Simulation summary

With r2SCAN+rVV10, we obtain for P substituting for O in GeO (space group Pca21) (1 in 16) a theoretical largest eigenvalue gap in the neighborhood of the Fermi level of 1.085 eV and a theoretical energy gap between occupied and unoccupied states of 0.432 eV.

Calculations on Te substituting for Se in SiSSe (space group Cmmm) (1 in 16) with HSE06+D3(BJ) yield a theoretical largest eigenvalue gap in the neighborhood of the Fermi level of 2.946 eV and a theoretical energy gap between occupied and unoccupied states of 2.946 eV.

As measured, CuBS2 (I-42d) has an optical gap of 3.61 eV (at an unstated temperature, by diffuse reflectance, on a powder). With hybrid DFT (HSE06), we obtain for a Nb-on-Cu substitution (Nb(Cu)) in chalcopyrite CuBS2 (1 out of 10) a theoretical largest eigenvalue gap in the neighborhood of the Fermi level of 1.430 eV and a theoretical energy gap between occupied and unoccupied states of 0.789 eV.

With TPSS, we obtain for In2GaTeSe2 (space group P3m1) a theoretical largest eigenvalue gap in the neighborhood of the Fermi level of 0.282 eV and a theoretical energy gap between occupied and unoccupied states of 0.282 eV.

In the lab, GaAl2N3 (alloy, P63mc) shows a band gap of 4.87 eV (film, optical transmittance and reflectance). With HISS, we obtain for GaAl2N3 (space group I-4m2) a theoretical largest eigenvalue gap in the neighborhood of the Fermi level of 5.163 eV and a theoretical energy gap between occupied and unoccupied states of 5.163 eV.

With hybrid DFT (HSE06), we obtain for a Ge-on-Sb substitution (Ge(Sb)) in FrMnSb (space group P4/nmm) (1 out of 8) a theoretical largest eigenvalue gap in the neighborhood of the Fermi level of 0.455 eV, a theoretical energy gap between occupied and unoccupied states of 0.296 eV, a total spin moment per cell of 1 μB and a highest spin moment of any atom of 4.609 μB.

Measurements on undoped CdTe (cubic, F-43m) find a band gap of 1.44 eV (direct). Calculations on a Ga-on-Cd substitution (Ga(Cd)) in cinnabar-type CdTe (space group P3121) (1 out of 12) with hybrid DFT (HSE06) yield a theoretical largest eigenvalue gap in the neighborhood of the Fermi level of 0.441 eV and a theoretical energy gap between occupied and unoccupied states of 0.000 eV.

As measured, undoped In2Ge2O7 (C2/m) has a band gap of 4.43 eV. Calculations on Si substituting for Ge in thortveitite-type In2Ge2O7 (space group C2/m) (16.7% Si) with mTASK yield a theoretical largest eigenvalue gap in the neighborhood of the Fermi level of 4.173 eV and a theoretical energy gap between occupied and unoccupied states of 4.173 eV.

Calculations on Sb substituting for W (next to 4 S and 2 Se) in a sheet of WSSe (25% Sb) with vdW-DF-cx yield a theoretical largest eigenvalue gap in the neighborhood of the Fermi level of 0.374 eV and a theoretical energy gap between occupied and unoccupied states of 0.000 eV.

Calculations on Rb3CrO8 (space group I-42m) with r2SCANh yield a theoretical largest eigenvalue gap in the neighborhood of the Fermi level of 3.514 eV, a theoretical energy gap between occupied and unoccupied states of 3.514 eV and a highest spin moment of any atom of 1.204 μB.

Calculations on a S-on-O substitution (S(O)) (10-fold site) in SrUO4 (space group R-3m) (6.25% S doping) with MS-PBEl yield a theoretical largest eigenvalue gap in the neighborhood of the Fermi level of 1.872 eV and a theoretical energy gap between occupied and unoccupied states of 1.872 eV.

Experiment gives MgMoO4 (C2/m) an optical gap of 4.97 eV (the energy at which the edge's Urbach tails converge, from 100 to 500 K, by optical absorption, on a single crystal). With HSEsol, we obtain for Au substituting for Mg (site 2 of 2) in β-MgMoO4 (space group C2/m) (1 in 4) a theoretical largest eigenvalue gap in the neighborhood of the Fermi level of 2.128 eV, a theoretical energy gap between occupied and unoccupied states of 2.128 eV, a total spin moment per cell of 1 μB and a highest spin moment of any atom of 0.588 μB.

With r2SCAN50, we obtain for a Sb-on-Te substitution (Sb(Te)) in KTeOF3 (space group P21) (1 out of 4) (remark: doubtful) a theoretical largest eigenvalue gap in the neighborhood of the Fermi level of 5.684 eV.

With DFT (LDA), we obtain for Bi substituting for Se in W2SSeTe2 (space group P3m1) (1 in 4) a theoretical largest eigenvalue gap in the neighborhood of the Fermi level of 0.296 eV and a theoretical energy gap between occupied and unoccupied states of 0.000 eV.

Calculations on Cs2NaAlF6 (space group Fm-3m) with revTPSS yield a theoretical largest eigenvalue gap in the neighborhood of the Fermi level of 7.340 eV and a theoretical energy gap between occupied and unoccupied states of 7.340 eV.

Calculations on a Ga-on-Al substitution (Ga(Al)) (site 3 of 3) in InAl3PAs3 (space group Pmm2) (1 out of 12) with HISS yield a theoretical largest eigenvalue gap in the neighborhood of the Fermi level of 2.150 eV and a theoretical energy gap between occupied and unoccupied states of 2.150 eV.

With DFT (LDA), we obtain for Zn3Mo2O9 (space group P21/m) a theoretical largest eigenvalue gap in the neighborhood of the Fermi level of 3.325 eV and a theoretical energy gap between occupied and unoccupied states of 3.325 eV.

With DFT (r2SCAN), we obtain for a S-on-O substitution (S(O)) in pinchite (Hg5O4Cl2) (1 out of 16) a theoretical largest eigenvalue gap in the neighborhood of the Fermi level of 0.679 eV and a theoretical energy gap between occupied and unoccupied states of 0.679 eV.

Calculations on LiZrRhSn (space group F-43m) with rev-vdW-DF2 yield a theoretical largest eigenvalue gap in the neighborhood of the Fermi level of 1.309 eV and a theoretical energy gap between occupied and unoccupied states of 1.309 eV.

Calculations on a neutral vacancy on the S sublattice (V(S)) (site 1 of 4) in MgCd2S2Se (space group Cm) (36-atom host supercell) with hybrid DFT (HSE06) yield a theoretical largest eigenvalue gap in the neighborhood of the Fermi level of 2.428 eV and a theoretical energy gap between occupied and unoccupied states of 2.428 eV.

With HSEsol, we obtain for a neutral vacancy on the As sublattice (V(As)) (site 2 of 4) in Ga2Al5BAs8 (space group Fmm2) (32-atom host supercell) (remark: doubtful: a hybrid seldom loses a moment, so this one has probably kept a false state from its start) a theoretical largest eigenvalue gap in the neighborhood of the Fermi level of 1.095 eV, a theoretical energy gap between occupied and unoccupied states of 0.000 eV, a total spin moment per cell of 0.000 μB and a highest spin moment of any atom of 0.000 μB.

Calculations on a neutral Hg-on-Ti antisite in Ti2HgBr4 (space group C2/m) (28-atom cell) with hybrid DFT (HSE06) (remark: doubtful: the k-mesh, or the interpolation on it, may be too coarse) yield a theoretical largest eigenvalue gap in the neighborhood of the Fermi level of 1.426 eV, a theoretical energy gap between occupied and unoccupied states of 1.426 eV, a total spin moment per cell of 2 μB and a highest spin moment of any atom of 1.122 μB.

When undoped ZrO2 (phase not stated) is measured, the band gap is 5.8 eV (indirect). With WC, we obtain for an In-on-Zr substitution (In(Zr)) in ferroelectric orthorhombic ZrO2 (1 out of 8) (remark: doubtful: the cell may not be fully relaxed) a theoretical largest eigenvalue gap in the neighborhood of the Fermi level of 3.695 eV and a theoretical energy gap between occupied and unoccupied states of 0.000 eV.

With TPSSh, we obtain for IrTe6I3 (space group R-3c) a theoretical largest eigenvalue gap in the neighborhood of the Fermi level of 1.486 eV and a theoretical energy gap between occupied and unoccupied states of 1.486 eV.

With TASK, we obtain for a neutral vacancy on the O sublattice (V(O)) (site 3 of 3) in MgY2ZrO6 (space group P21/c) (40-atom host supercell) a theoretical largest eigenvalue gap in the neighborhood of the Fermi level of 3.554 eV and a theoretical energy gap between occupied and unoccupied states of 2.012 eV.

With HSE06+D3(BJ), we obtain for In2TeSe (space group P-3m1) a theoretical largest eigenvalue gap in the neighborhood of the Fermi level of 0.922 eV and a theoretical energy gap between occupied and unoccupied states of 0.922 eV.

With r2SCANh, we obtain for Ba2SrUO6 (space group R-3) a theoretical largest eigenvalue gap in the neighborhood of the Fermi level of 3.595 eV and a theoretical energy gap between occupied and unoccupied states of 3.595 eV.

With hybrid DFT (HSE06), we obtain for a neutral vacancy on the Zn sublattice (V(Zn)) (site 5 of 8) in Zn8S3Te5 (space group Pm) (32-atom host supercell) (remark: doubtful: the run may have ended in a false, metastable or unconverged electronic or spin state) a theoretical largest eigenvalue gap in the neighborhood of the Fermi level of 1.478 eV and a theoretical energy gap between occupied and unoccupied states of 0.000 eV.

With hybrid DFT (HSE06), we obtain for NaGa11S18 (space group P1) a theoretical largest eigenvalue gap in the neighborhood of the Fermi level of 2.798 eV and a theoretical energy gap between occupied and unoccupied states of 2.798 eV.

With hybrid DFT (HSE06), we obtain for a neutral In-on-Sc antisite (site 2 of 2) in Sc2InAl2N5 (space group Imm2) (50-atom cell) a theoretical largest eigenvalue gap in the neighborhood of the Fermi level of 2.804 eV and a theoretical energy gap between occupied and unoccupied states of 2.804 eV.

Calculations on a neutral vacancy on the Sn sublattice (V(Sn)) (8-fold site) in HfSn2SiO8 (space group I-4m2) (48-atom host supercell) with hybrid DFT (HSE06) (remark: doubtful) yield a theoretical largest eigenvalue gap in the neighborhood of the Fermi level of 2.160 eV.

With DFT (LDA), we obtain for a neutral I vacancy (site 1 of 2) in Na2TlBiI6 (space group R3) (30-atom cell) (remark: doubtful) a theoretical largest eigenvalue gap in the neighborhood of the Fermi level of 1.172 eV.